According to r²SCAN, CuMnTeS [R3m] has a Cu root mean square displacement (1D RMSD) at 0 K of 0.052 Å, a Mn root mean square displacement (1D RMSD) at 0 K of 0.053 Å, a Te root mean square displacement (1D RMSD) at 0 K of 0.042 Å and a S root mean square displacement (1D RMSD) at 0 K of 0.055 Å. According to r²SCAN, iridium-193 Mössbauer spectra of CaLaIr [Pnma] has an iridium quadrupole splitting Δ of -5.74 mm/s, an electric field gradient Vzz at Ir of -37.2 ×10²¹ V/m² and a ηQ(Ir) of 0.01. At the r²SCAN with spin–orbit coupling level, p-type carriers in Sb4S3 [R-3m] (remark: The undoped crystal's own electrons and holes change the coefficient by 10 μV/K or more up to 10²⁰ per cm³ at 300 K, up to 10²¹ at 600 K and up to 10²¹ at 900 K, and the second set's often at heavier doping and lower temperature too. Those values, of which some even have their sign reversed, hang on the overlap, and on giving electrons and holes the same relaxation time. r2SCAN can close a real gap. HSE06 gives these bands no gap) shows a 300 K Seebeck coefficient when doped to 1e+21 carriers per cubic centimeter of -9 uV/K. According to HSE, Rb3NdBi2Se6 [C2/m] (remark: 4f levels left out) has a calculated band gap with SOC of 1.98 eV and a calculated spin-orbit-corrected direct band-gap energy of 2.03 eV. At the GW (G0W0 from r²SCAN) level, AgIn3P2Se2 [P-4m2] shows a calculated E_gap of 1.04 eV. At the r²SCAN with spin–orbit coupling level, MgCoRh2C [P4/mmm] shows an orbital magnetic moment of carbon with spins along c of 0.002 μ_B, an orbital magnetic moment of cobalt with spins along the b axis of 0.023 μ_B, an orbital magnetic moment of rhodium with spins along the b axis of -0.004 μ_B and an orbital magnetic moment of carbon with spins along the b axis of -0.003 μ_B. At the r²SCAN level, NbNi4Pd [F-43m] shows a Curie point Tc of 59 K. At the r²SCAN level, LaMgIr2Ge2 [P-3m1] shows an electric field gradient Vzz at Ir of 21.3 ×10²¹ V/m², a ηQ(Ir) of 0.00, an Ir quadrupolar coupling constant CQ (absolute value) of 420 MHz and a highest Ir NQR frequency of 210 MHz. According to r²SCAN, La8Au2C [C2/m] has an electric field gradient Vzz at Au of 22.3 ×10²¹ V/m², a ηQ(Au) of 0.36, an Au quadrupolar coupling constant CQ (absolute value) of 294 MHz, a highest Au NQR frequency of 150 MHz, an electric field gradient Vzz at C of -0.60 ×10²¹ V/m² and a ηQ(C) of 0.29. According to G0W0 from r²SCAN, plus r²SCAN's shift by spin-orbit coupling, zircon-type LuVO4 [I41/amd] (on the r2SCAN structure) has a calculated E_gap of 4.90 eV. When LuVO4 (I41/amd) is measured, the band gap is 3.87 eV (luminescence excitation spectra). According to r²SCAN, Fe6CoIr [Cmmm] has an Ir quadrupolar coupling constant CQ (absolute value) of 87.9 MHz and a highest Ir NQR frequency of 46.4 MHz. According to r²SCAN+rVV10, 1T-TaS2/ML SnS has a sheet-induced vacuum level shift of -0.569 eV. At the r²SCAN with HSE06 band edges level, V on Ge's site in Bi12GeO20 [I23] (remark: further charges may be stable) shows a donor ionization energy (+/0) of 0.49 eV. At the r²SCAN+rVV10 level, Hg2WBr8 [P-1] shows an electric field gradient Vzz at Hg of -28.6 ×10²¹ V/m², a ηQ(Hg) of 0.88, a Hg quadrupolar coupling constant CQ (absolute value) of 268 MHz, a highest Hg NQR frequency of 150 MHz and a ηQ(W) of 0.19. At the r²SCAN level, Sr2LaRh [P4/nmm] shows a density of states at the Fermi level of 0.56 per eV per atom. According to r²SCAN, Ti6Mn5Au [Immm] has a formation energy relative to the convex hull of 37 meV per atom. At the r²SCAN level, Zn4P6N12S [I-43m] (at T = 600 K) shows a lattice thermal conductivity of 13 W m-1 K-1, a polycrystalline lattice thermal conductivity (100 nm grain size) of 5.6 W m-1 K-1 and a lattice heat diffusivity of 4.6 mm²/s. At the r²SCAN level, La2FeCoSi2 [P-4m2] shows a Curie point Tc of 324 K, a spin-wave stiffness constant D of 2440 meV Å² and an exchange stiffness constant Aex of 2.5 pJ/m. At the r²SCAN with spin–orbit coupling level, ScMnFeB2 [I-4m2] shows a magnetocrystalline anisotropy energy per unit volume of 0.83 MJ/m³ and a magnetic anisotropy energy (MAE) of 0.14 meV per magnetic atom. At the r²SCAN level, Nb3O7F [Cm] shows a Nb root mean square displacement (1D RMSD) at 298 K of 0.056 Å, an O root mean square displacement (1D RMSD) at 298 K of 0.087 Å and a F root mean square displacement (1D RMSD) at 298 K of 0.099 Å. At the r²SCAN with spin–orbit coupling level, VAlAsO [P4/nmm] shows a magnetocrystalline anisotropy energy per unit volume of -0.17 MJ/m³. According to r²SCAN, Hf2FeCoIr2In2 [P-4m2] has a worst-axis ρ0λ of 22.8 ×10⁻¹⁶ Ω m² and a current spin polarisation P of 16 %. According to r²SCAN with spin–orbit coupling, RhPd6Pt [P4/mmm] has a magnetocrystalline anisotropy energy per unit volume of 2.68 MJ/m³, a magnetic anisotropy energy (MAE) of 2.0 meV per magnetic atom, a magnetic anisotropy field HK of 17 T, a hardness parameter κ of 4.72 and an upper limit of the energy product of 30 kJ/m³. According to r²SCAN+rVV10 with HSE06 band edges, Pnma Bi2S3(100)/Pa-3 PtP2(110) (remark: this method missed its lab check) has a valence band step from PtP2 to Bi2S3 of -0.36 eV and a conduction band step from PtP2 to Bi2S3 of -0.61 eV. At the r²SCAN with spin–orbit coupling level, Co4Ni8Cu [C2/m] shows an orbital magnetic moment of copper with spins along the b axis of 0.002 μ_B and a m_orb(Cu) for M ∥ [0.59 0 1] of 0.002 μ_B. According to r²SCAN, In4GaSn [C2/m] has a formation energy relative to the convex hull of 71 meV per atom. At the r²SCAN+rVV10 level, Cs2NbIBr5 [I4mm] shows an average Bader volume of Cs of 37.4 Å3, an average Bader volume of Nb of 13.6 Å3, an average Bader volume of I of 44.3 Å3 and an average Bader volume of Br of 37.5 Å3. At the r²SCAN with spin–orbit coupling level, electron carriers in SrIn2N2 [P63/mmc] (remark: The undoped crystal's own electrons and holes change the coefficient by 10 μV/K or more up to 10¹⁸ per cm³ at 900 K, and the second set's often at heavier doping and lower temperature too. Those values hang on the gap, and on giving electrons and holes the same relaxation time. r2SCAN usually makes a gap too narrow. HSE06 gives these bands a gap of 1.12 eV) shows a 900 K Seebeck coefficient when doped to 1e+20 carriers per cubic centimeter of -70 uV/K. At the r²SCAN+rVV10 level, Se2S [P1] (at T = 300 K) shows a lattice thermal conductivity of 0.50 W m-1 K-1, an isotopically pure lattice thermal conductivity of 0.51 W m-1 K-1, a polycrystalline lattice thermal conductivity (100 nm grain size) of 0.46 W m-1 K-1, a lattice heat diffusivity of 0.38 mm²/s, an isochoric heat capacity per unit volume of 1.31 MJ/(m³ K) and an anharmonic phonon line width in % of frequency (heat-capacity-weighted average) of 5.2. At the HSE06 with spin–orbit coupling level, electron carriers in BiIn3S6 [P21/m] shows a 600 K Seebeck coefficient when doped to 1e+21 carriers per cubic centimeter of -48 uV/K. According to r²SCAN+rVV10, gold-197 Mössbauer spectra of AuIrBr4 [C2/c] has a gold quadrupole splitting Δ of -3.89 mm/s, an electric field gradient Vzz at Au of -36.7 ×10²¹ V/m² and a ηQ(Au) of 0.04. At the r²SCAN with HSE06 band edges level, La on Ba's site in BaSr2AlO4F [I4/mcm] (in the growth that favours it most) (remark: further charges may be stable) shows an E_f(q = +1, EF = E_VBM) of -3.31 eV.